## Pb4Se3S in Pm-3m
rSCAN results
formation energy per atom: -0.67 eV atom⁻¹

## 2H-SiC in P63mc, +0.5% uniaxial strain along [0001]
MACE-MPA-0+D3(BJ) (machine-learned potential) results
energy difference ΔE with respect to the unstrained lattice: 0.484 meV per atom
σ (uniaxial, tension positive): 2.957 GPa

## LiPdSi₂ in Cmcm, orthorhombic
DFT (PBE) results
formation energy per atom: -0.31 eV atom⁻¹

## ZrWN2 in P-3m1
WC results
electronic density of states near the Fermi level (within about 0.2 eV): 0.281 states/eV per atom
mean Fermi velocity ⟨vF⟩: 3.983 10⁵ m/s

## In3GaSe4 in I-42m, -1.5% uniaxial strain along [001]
PET-OMAD-S (machine-learned potential) results
mean atomic volume: 25.4 Å³/atom

## Ga₄ScAlN₆ in Cm, monoclinic, [001] axis strained by -3.6%, remaining dimensions unchanged
DFT (r2SCAN) results
mean nearest-neighbour distance: 1.914 angstrom
shortest Al nearest-neighbour distance: 1.856 angstrom
longest Al–neighbour distance in the first coordination sphere: 1.908 angstrom

## NbTa₂O₆ in P-3m1, trigonal
DFT (PBE) results
lowest optical phonon frequency at Γ (imaginary shown as negative): -214.2 cm^-1

## ZrTa₃Nb₄N₈ in P3m1, trigonal, under 12 GPa pressure
DFT (LDA) results
electronic density of states near the Fermi level (within about 0.4 eV): 0.225 states/eV per atom

## CaMnSi in P4/nmm, tetragonal, -0.75% [001] uniaxial strain
DFT (r2SCAN) results
electronic density of states near the Fermi level (within about 0.2 eV): 0.688 states/eV per atom
spin polarization near the Fermi level: -43.94 %
largest local magnetic moment (spin contribution): 2.623 Bohr magnetons
observed: unstrained CaMnSi (P4/nmm): ordered moment 3.27 μB (powder, for Mn, neutron diffraction)

## Ga-II in I-43d, cubic, [110] axis strained by +3%, remaining dimensions unchanged
DFT (PBE) results
remark: doubtful
energy difference ΔE with respect to the unstrained lattice: 3.651 meV per atom

## SiGe in P3m1, trigonal
DFT (LDA) results
mean atomic volume: 20.6 Å³/atom

## RuW₂NbO₈ in Cmmm, orthorhombic, under 12 GPa pressure
PET-MAD-S 1.6 (machine-learned potential) results
mean atomic volume: 10.7 Å³/atom

## Ge₄SnC₃ in P3m1, trigonal, ε_biax = +1.5% in the (0001) plane
rev-vdW-DF2 results
electronic density of states near the Fermi level (within about 0.2 eV): 0.210 states/eV per atom

## Mg₂ZrSnO₆ in P4/mmm, tetragonal
DFT (PBE) results
remark: doubtful
reciprocal of the direction-averaged inverse hole effective mass: 1.670 m_0

## GaAlO₃ in R3c, rhombohedral
DFT (PBEsol) results
calculated Eg^dir: 4.044 eV
observed: GaAlO3 (alloy, R-3c): band gap 6.45 eV (film, XPS energy-loss onset)

## AlTaO₄ in C2/m, monoclinic, +3% [010] uniaxial strain
DFT (PBE) results
mean atomic volume: 12.3 Å³/atom
observed: unstrained AlTaO4 (C2/m): volume 11.73 Å³/atom (diffraction)

## GaGeSbTe₄ in I-4m2, tetragonal
r²SCAN+rVV10 results
electronic density of states near the Fermi level (within about 0.2 eV): 0.410 states/eV per atom

## SrTiO₃ in R3m, rhombohedral
DFT (PBE) results
lowest optical phonon frequency at Γ (imaginary shown as negative): 107.4 cm^-1

## InGaN2 in R-3m
DFT (PBE) results
formation energy per atom: 0.24 eV atom⁻¹

## CaSrHg2 in Fm-3m
DFT (PBEsol) results
mass density: 7.763 g/cm3
mean nearest-neighbour distance: 3.324 angstrom
a-axis lattice constant: 7.678 angstrom
mean Ca-site bond distance (CN = 8): 3.324 angstrom

## Cr₂SiO₄ in Fddd, orthorhombic, -3% [001] uniaxial strain
SevenNet-l3i5 (machine-learned potential) results
mean atomic volume: 11.4 Å³/atom
observed: unstrained Cr2SiO4 (Fddd): volume 10.89 Å³/atom (diffraction)

## ZnSiN₂ in P2₁/c, monoclinic, under 5 GPa pressure
DFT (PBEsol) results
calculated Eg: 3.31 eV

## Cd4CCl4 in I4/mmm
DFT (PBE) results
reciprocal of the direction-averaged inverse hole effective mass: 1.435 m_0

## InGaS₂ in R3m, rhombohedral, ε_biax = +1% in the (0001) plane
PBE+D3(BJ) results
me*: 0.15 m_0